TiO in P-6m2 by GGA-PBEsol -> theoretical band gap E_g 0.0 eV
β-lithium nitride, +1.5% uniaxial strain along [1-100] by GGA-PBEsol -> a-axis length 3.558 Å, c-axis length 6.264 Å, D_calc 1.702 g/cm³, nearest-neighbor distance averaged over all atoms 2.040 Å, d_min(N–first shell) 2.037 Å, maximum first-shell N–neighbour separation r_max 2.367 Å [measured: unstrained Li3N (P63/mmc): a = 3.552, c = 6.311 Å (powder, 293 K); unstrained Li3N (hexagonal, P6/mmm): density = 1.27 g/cm³ (298 K)]
B4P3N in P-43m by GGA-PBEsol -> Vickers hardness predicted by an empirical model 27.84 GPa, longitudinal sound velocity v_l (polycrystalline) 11.92 km/s, S-wave velocity of the polycrystalline material 7.702 km/s, Debye temperature derived from elastic moduli 1167 K
tetragonal Tl2CdCl4 in I4/mmm, tetragonal by rSCAN -> effective mass of electrons 0.40 mₑ
diamond (carbon) by GGA-PBEsol -> D_calc 3.555 g/cm³, nearest-neighbor distance averaged over all atoms 1.539 Å, a-axis length 3.554 Å, average distance from the C site to its 4 nearest neighbors 1.539 Å [measured: density = 3.51 g/cm³ (cubic), a = 3.567 Å (diamond, natural diamond)]
tetragonal TiWRhCu in P4mm, tetragonal by GGA-PBEsol -> average volume per atom 14 A^3/atom
HfSiC2 in R3m, +2.4% biaxial strain in the (0001) plane by SCAN -> theoretical band gap E_g 1.7 eV
orthorhombic TiMoN2 in Imm2, orthorhombic, -1.6% biaxial strain in the (001) plane by r2SCAN+rVV10 -> energy relative to the unstrained structure 14.01 meV per atom, average in-plane stress (tensile positive) -14.34 GPa
c-boron arsenide, at 7.5 GPa by GW (G0W0 from PBE) -> theoretical minimum direct band gap 4.178 eV [measured: BAs (F-43m) at ambient pressure: smallest direct gap = 4.12 eV (298 K, ellipsometry)]
cubic TiRe in Pm-3m, cubic by LDA -> compression modulus 261 GPa
B2 TiOs in Pm-3m by r²SCAN -> average volume per atom 15 A^3/atom [measured: volume = 14.47 Å³/atom (diffraction)]
tetragonal InAl2As2Sb in I-4m2, tetragonal by HSE -> theoretical band gap E_g 1.3 eV
antifluorite beryllium carbide by PBEsol on HSE06 bands + spin-orbit coupling -> direction-averaged μ_e at 300 K 2236 cm² V⁻¹ s⁻¹, average electron mobility μ_e parallel to the strain plane at 300 K 2236 cm² V⁻¹ s⁻¹, electron mobility perpendicular to the strained plane at 300 K 2236 cm² V⁻¹ s⁻¹, μ_p at 300 K (isotropic average) 882.0 cm² V⁻¹ s⁻¹, mean in-plane hole mobility at 300 K (plane of strain) 882.0 cm² V⁻¹ s⁻¹, μ_h (300 K, perpendicular to the strained plane) 882.0 cm² V⁻¹ s⁻¹
CsCl-type cobalt aluminide, -1% biaxial strain in the (001) plane by PET-OMAD-S (machine-learned potential) -> average volume per atom 11 A^3/atom
rhombohedral KO3Br in R3m, rhombohedral, +1.2% biaxial strain in the (0001) plane by LDA -> effective mass of electrons 0.54 mₑ
Ti3NbN4 in Pm-3m by GGA-PBEsol -> theoretical band gap E_g 0.0 eV